Calculated properties

Task: estimate the DFT-LDA result for Au4O3S3(100) [C2, no. 5] (8.6 Å thick).
Answer: ionisation energy 6.16 eV

Q: What does GGA-PBE give for Ni4GeSi3 [R3, no. 146]?
A: The DOS within ~0.4 eV of E_F is 0.384 states/eV per atom.

Q: What does GGA-PBEsol give for Cd2SnSSe2 [P3m1, no. 156] (remark: doubtful)?
A: The DOS within ~0.4 eV of E_F is 0.093 states/eV per atom.

Task: estimate the GGA-PBE result for Cd substituting for Na in NaCrSe2 [R-3m] (1 in 7).
Answer: net magnetic moment of the simulation cell (spin only) 22 Bohr magnetons and highest spin magnetic moment among all atomic sites 3.148 Bohr magnetons

As measured, CsCdBr3 (P63/mmc) has an optical gap of 4.1 eV (experimental value quoted from earlier work).
Task: estimate the PBE0@PBE result for CsCdBr3 [P63/mmc].
Answer: calculated E_g 4.79 eV

Q: What does PET-MAD-S 1.6 (machine-learned potential) give for AlInB4N6 [Cm]?
A: The B_0 is 148 GPa.

Task: estimate the SevenNet-l3i5+D3(BJ) (machine-learned potential) result for Lu3YO6 [Pm].
Answer: B_0 151 GPa

Task: estimate the r2SCAN meta-GGA result for RuCuBC(010) [Amm2, no. 38] (7.0 Å thick).
Answer: calculated E_g 0.00 eV

Q: What does r2SCAN meta-GGA give for TaWN2 [P-6m2]?
A: The DOS within ~0.4 eV of E_F is 0.391 states/eV per atom.

Q: What does PBE+D3(BJ) give for a sheet of HfZrTiS6 [R3] (2 layers)?
A: The ionisation energy is 6.16 eV.

Q: What does GGA-PBE give for Ir4Pd(100) [C2/m, no. 12] (4.0 Å thick)?
A: The work function is 5.22 eV.

Task: estimate the r2SCAN meta-GGA result for a neutral oxygen interstitial defect (O_{i}) in Rh (rhodium metal) [P6_3/mmc, no. 194] (36-atom supercell).
Answer: DOS within ~0.4 eV of E_F 1.367 states/eV per atom

Task: estimate the r²SCAN+D4 result for a 2D sheet of SbBr3 (antimony tribromide) [R-3, no. 148] (3-layer).
Answer: ionisation energy 6.91 eV

Task: estimate the GGA-PBEsol result for the (010) surface of CsBaI3 [Pnma] (10.5 Å film).
Answer: surface energy γ 0.19 J m⁻²

Task: estimate the DFT-LDA result for a neutral zirconium vacancy (VZr) (site 2 of 2) in ScInZr2N4 [R3m, no. 160] (pure-element reservoirs, 32-atom supercell) (remark: doubtful: it includes the strain energy of another functional's geometry).
Answer: energy of formation 4.42 eV

Q: What does rev-vdW-DF2 give for PdPtTe2(010) [P2_1/m, no. 11] (8.0 Å thick)?
A: The surface energy γ is 0.88 J m⁻².

Q: What does GGA-PBE give for a (010)-oriented surface of FeB4 (iron tetraboride) [Pnnm, no. 58] (10.6 Å thick) (remark: doubtful)?
A: The DOS within ~0.2 eV of E_F is 0.265 states/eV per atom.

Task: estimate the WC result for a neutral tin vacancy (VSn) in SnGe2SeTe2 [P3m1, no. 156] (24-atom supercell).
Answer: calculated widest band gap in the vicinity of the Fermi level 0.372 eV and calculated ε(lowest unoccupied) − ε(highest occupied) 0.000 eV

Task: estimate the GGA-PBE result for Si6Sn5Ge [P31m, no. 157].
Answer: Hill-averaged shear modulus G_H 38.12 GPa, modulus of elasticity (Hill average) 93.25 GPa, frequency of the highest optical mode at Γ in the computed cell 356.2 1/cm, ν (Hill average) 0.223, empirically estimated Vickers hardness 5.756 GPa and longitudinal wave speed c_L in a polycrystal 5.005 km/s

Task: estimate the GGA-PBEsol result for BiNbTe4(100) [Pmn2_1, no. 31] (5.7 Å thick).
Answer: surface energy γ 0.39 J m⁻²

Q: What does r2SCAN meta-GGA give for AlBP2(100) [C2/m, no. 12] (11.8 Å thick)?
A: The surface energy γ is 0.86 J m⁻².

Task: estimate the GGA-PBEsol result for TaRu2Al(110) [P4/mmm, no. 123] (6.5 Å thick).
Answer: mean distance to the closest neighbouring atom 2.590 angstrom, slab thickness between the outermost nuclei 4.596 angstrom and separation of the closest pair of atoms 2.523 angstrom

When NaH3SO5 (Cc) is measured, the volume is 10.83 Å³/atom (diffraction).
Q: What does r2SCAN meta-GGA give for matteuccite (NaH3SO5)?
A: The mean atomic volume is 10.6 Å^3/atom.

Task: estimate the WC result for L12 Fe3Pt(111) (6.4 Å thick).
Answer: calculated E_g 0.00 eV

Q: What does GGA-PBEsol give for CoCu2 [P-3m1, no. 164]?
A: The magnetization M is 0.48 μB/atom.

Experimentally, undoped SiC (2H, P63mc) has a band gap of 3.2 eV.
Q: What does GFN1-xTB (tight binding) give for an antimony substitutional on silicon (SbSi) in 2H-silicon carbide [P6_3mc, no. 186] (site fraction 1/18)?
A: The calculated widest band gap in the vicinity of the Fermi level is 1.868 eV and the calculated ε(lowest unoccupied) − ε(highest occupied) is 0.000 eV.

Q: What does GGA-PBEsol give for eta-AuSn4(001) [Ccce, no. 68] (9.8 Å thick)?
A: The work function is 4.40 eV.

Q: What does GGA-PBE give for a gallium substitutional on silicon (GaSi) in NbSiC2 [P6_3mc, no. 186] (site fraction 1/8) (remark: doubtful: it includes the strain energy of another functional's geometry)?
A: The substitution energy is 0.72 eV.

Q: What does GGA-PBEsol give for a neutral carbon interstitial defect (C_{i}) in MoN (molybdenum mononitride) [P6_3/mmc, no. 194] (Mo-rich case, periodic cell with 32 atoms)?
A: The energy of formation is 3.66 eV.

Task: estimate the r2SCAN meta-GGA result for Mg substituting for Al (site 2 of 6) in Al3PAs2 [Cm] (1 in 18).
Answer: calculated widest band gap in the vicinity of the Fermi level 1.797 eV and calculated ε(lowest unoccupied) − ε(highest occupied) 0.000 eV

Q: What does GGA-PBE give for a bismuth substitutional on germanium (BiGe) in Sn2CGe [P3m1, no. 156] (site fraction 1/9)?
A: The DOS within ~0.4 eV of E_F is 0.274 states/eV per atom.

Task: estimate the SevenNet-0 (machine-learned potential) result for chalcopyrite beryllium silicon nitride(110) (10.1 Å thick).
Answer: surface energy γ 2.24 J m⁻²